DFT results

Formula; Symmetry; System; Functional; Remark; Result; expt.
NbWMo2 intermetallic; Cmmm; -; AM05; -; volume per atom 15.9 A^3/atom; -
RhPtAgAl3 intermetallic; P4mm; -; GGA-PBEsol; -; "DOS near EF (about ±0.2 eV) 0.357 states/eV per atom; Drude plasma energy ħω_p averaged over directions 5.271 eV; ab-plane unscreened plasma frequency 5.786 eV; intraband plasma energy for polarisation parallel to the c axis 4.047 eV; bulk resistivity × MFP, directional mean 12.59 10⁻¹⁶ Ω m²; resistivity–mean free path product in the basal plane 10.33 10⁻¹⁶ Ω m²"; -
wurtzite GaN; P63mc; at 8 GPa; GGA-PBEsol; without LO-TO splitting; ω_max(Γ) 713 1/cm; GaN (P63mc) at ambient pressure: highest zone-centre phonon 692 cm⁻¹ (300 K, inelastic x-ray scattering)
ScYAlN3; P3m1; -; GGA-PBE; -; hole effective mass (harmonic mean over directions) 0.420 m₀; -